Calculated properties

hexagonal ordered Ta0.5Nb0.5C (P-6m2)
functional: AM05
remark: doubtful: it includes the strain energy of another functional's geometry
formation energy per atom: -0.21 eV per atom

bismuth sulphide, atomically thin sheet
functional: SCAN
EA: 5.28 eV

monoclinic SnVSe2S2 (P2/m), (2,2) superlattice
functional: PBE+D3(BJ)
formation energy per atom: -0.54 eV per atom

AlAg (P4/mmm), 1 + 1 superlattice
functional: EAM (force field)
V/N: 16.7 Å^3/atom
measured: AlAg (R-3m): volume 17.18 Å³/atom (diffraction)

BiSbTe3, atomically thin sheet, bilayer, 0° twist, Te atop Te
functional: PBE+D3(BJ)
lattice constant a: 4.283 Å
mean nearest-neighbour distance: 3.050 Å
thickness t measured between outermost atomic centres: 18.74 Å
center-to-center interlayer distance: 11.23 Å

Ca3La3Pb2 (R-3m), 2 + 2 superlattice
functional: PBEsol
volumetric mass density: 6.358 g/cm³
mean nearest-neighbour distance: 3.449 Å
lattice constant a: 7.027 Å
length of lattice vector c: 34.86 Å
average distance between Ca and its 12 nearest neighbours: 3.532 Å
average distance between La and its 12 nearest neighbours: 3.527 Å

W2VCrN4 (P2/m), 1 + 1 superlattice
functional: PBE
volumetric mass density: 11.63 g/cm³
mean nearest-neighbour distance: 2.112 Å
lattice constant a: 4.831 Å
lattice constant b: 2.807 Å
length of lattice vector c: 5.544 Å
β (conventional cell): 90.01 degrees

zirconium disulphide, atomically thin sheet, parallel-stacked bilayer, S on top of Zr
functional: PBE+rVV10L
EA: 5.48 eV

AlInB2Sb4 (P-4m2), 1 + 1 superlattice
functional: PBEsol
formation energy per atom: 0.36 eV per atom

hexagonal SnInAu3Ag3 (P-6m2), (1,1) superlattice
functional: PET-OMAD-S (machine-learned potential)
V/N: 18.1 Å^3/atom

BiAsSe2Te, sheet, two layers, turned 180°, Te over Bi
functional: LDA
remark: doubtful
EA: 5.38 eV

WGe2 (I4/mmm)
functional: PBE
V/N: 15.4 Å^3/atom

copper monoiodide, atomically thin sheet, bilayer, 0° twist, I atop I
functional: HSE03
EA: 2.53 eV

trigonal MoWSe2S2 (P3m1), (4,4) superlattice
functional: r2SCAN+rVV10
B0: 55 GPa

monoclinic Al4P2AsSb (Cm)
functional: HSE06@PBE
calculated band gap Eg: 1.36 eV

trigonal InAlCu2O4 (P3m1), (2,2) superlattice
functional: PBE
largest single-site spin moment (m_max): 0.212 μ_B

molybdenum(IV) telluride, atomically thin sheet
functional: rev-vdW-DF2
EA: 3.96 eV

tetragonal NiCuPt4Fe2 (P4/mmm), (1,1) superlattice
functional: PW91
remark: not the ground state
net spin moment: 1.11 μB/atom

Y4AlInN6 (Pmmm), 1 + 1 superlattice
functional: PBE0@PBE
calculated band gap Eg: 2.82 eV

monoclinic VNbSc2Si4 (Pm), (2,2) superlattice
functional: optB88-vdW
formation energy per atom: -0.61 eV per atom

monoclinic Hg2Cd2S2TeSe (Pm), (1,1) superlattice
functional: mBJ
calculated band gap Eg: 0.59 eV

BiSbSTe2, sheet, two layers, parallel, Te over S
functional: r2SCAN+D3(BJ)
remark: doubtful
EA: 5.69 eV

orthorhombic Ni2PdPt3CoFe (Pmm2), (1,1) superlattice
functional: PBE
V/N: 13.6 Å^3/atom

ordered GaSe0.5S0.5, atomically thin sheet, parallel-stacked bilayer, S on top of Ga
functional: HSE06@PBE
remark: doubtful
valence band maximum below the vacuum level: 5.87 eV